DFT results

Pb2ZrTiO6 (space group P4mm) by DFT (r2SCAN) -> conduction-band density of states effective mass 3.19 m₀, density of states effective mass of holes mdh 1.04 m₀, smallest splitting between the lowest and next conduction bands near the conduction band minimum 0.11 eV, minimum directional electron effective mass 0.75 m₀, energy of the lowest opposite-spin conduction state above the conduction band minimum 0.00 eV, splitting between the lowest and next conduction bands at the conduction band minimum 0.11 eV
NF₃ (nitrogen(III) fluoride) (space group R3c) by r²SCAN+rVV10 -> formation energy from the elements -0.57 eV per atom
Cd₄GeTeS₅(001) (space group Cc) by DFT (r2SCAN) -> surface energy per unit area 0.40 J m⁻²
Ni₂TiO₄ (nickel orthotitanate) (space group Fd3̄m) by r²SCAN+U -> magnetic moment 0.57 Bohr magnetons per atom
orthorhombic strontium hafnium oxide (space group Pnma) by DFT (r2SCAN) -> formation energy from the elements -3.65 eV per atom; vs lab value: formation enthalpy -426.26 kcal/mol, or -3.6969 eV/atom (298 K)
rocksalt calcium monoselenide (space group Fm3̄m) by hybrid DFT (HSE06) -> calculated band gap Eg 3.00 eV; vs lab value: band gap 3.85 eV (NaCl type, single crystal, 2 K, indirect, X conduction band to Gamma valence band)
Ga₂OF₄ (space group P2₁/c), temperature: 300 by hybrid DFT (HSE06) -> κL along the highest-κL direction (BTE, HSE06, 300 K) 4.83 W/(m·K), mean lattice contribution to the thermal conductivity at 300 K with all elements monoisotopic (Boltzmann equation, HSE06) 3.81 W/(m·K), fractional four-phonon scattering rate Γ4/Γ_tot of heat-carrying phonons at 300 K from the HSE06 Boltzmann transport equation (BTE) 12.0 %, MFP below which phonons contribute 50% of κ_lat at 300 K (HSE06, BTE) 20.3 nm, phonon thermal conductivity along a at 300 K from the BTE with HSE06 force constants 2.67 W/(m·K), κph,b (300 K, HSE06 BTE) 4.04 W/(m·K)
CuAl2Si2As5 (space group P1) by DD-RSH-CAM with spin-orbit coupling -> calculated energy by which the lowest direct gap exceeds the band gap with the DD-RSH-CAM functional 0.05 eV
Tm₁₁S₁₄ (space group P1̄) by DFT (r2SCAN) -> √⟨v_F²⟩ 5.91 10⁵ m/s, intermediate-to-minimum plasma frequency ratio 1.1
Zn₃MoO₄ (space group P4̄m2), temperature: 300 by r²SCAN+U (remark: without scattering by spins) -> largest principal value of the r2SCAN+U BTE lattice thermal conductivity tensor at 300 K 18.97 W/(m·K), average lattice thermal conductivity of the isotopically pure crystal at 300 K (BTE, r2SCAN+U) 18.90 W/(m·K), lattice thermal conductivity along the a axis at 300 K from the Boltzmann transport equation with r2SCAN+U 18.97 W/(m·K), lattice thermal conductivity along the b axis at 300 K (BTE, r2SCAN+U) 18.97 W/(m·K), c-axis lattice thermal conductivity at 300 K from the Boltzmann transport equation with r2SCAN+U 14.56 W/(m·K)
Cd₃Te₂S (space group Cmc2₁) by HSE06 with spin-orbit coupling where it matters, at 300 K -> density of states effective mass of holes calculated with the HSE06 hybrid functional 1.01 m₀, density of states effective mass for electrons mde with the HSE06 hybrid functional 0.12 m₀
CaScAu₂ (space group Fm3̄m) by DFT-PBEsol -> shear modulus of elasticity 24 GPa, elastic modulus (E) 65 GPa
Sc2CF (space group P4/mmm) by DFT (r2SCAN) -> formation energy from the elements -1.67 eV per atom
Li2CdZn2Ge3P4S4 (space group P-4) by hybrid DFT (HSE06) -> magnetic moment 0.00 Bohr magnetons per atom
MgH₂ (magnesium dihydride) (space group P3̄1m) by hybrid DFT (HSE06) -> volume per atom 10.0 Å³ per atom; vs lab value: MgH2 (P42/mnm): volume 10.27 Å³/atom (diffraction)
Zr₄BeB₇ (space group P6̄m2), spin-orbit: if heavy by DFT (r2SCAN) -> minimum over directions of the phonon-limited resistivity ρ at 300 K (r2SCAN, with SOC correction if any) 7.24 μΩ cm, maximum-to-minimum directional resistivity ratio from r2SCAN with any spin-orbit coupling correction 1.16, ρph(77 K) from Ziman's formula (r2SCAN, with any SOC correction) 0.39 μΩ cm, temperature coefficient of resistivity (TCR) due to electron-phonon scattering at 300 K 0.504 % per K, Drude relaxation time at 300 K (r2SCAN, with any spin-orbit correction) 27.6 fs, unscreened free-carrier plasma energy (r2SCAN meta-GGA, any SOC correction included) 4.83 eV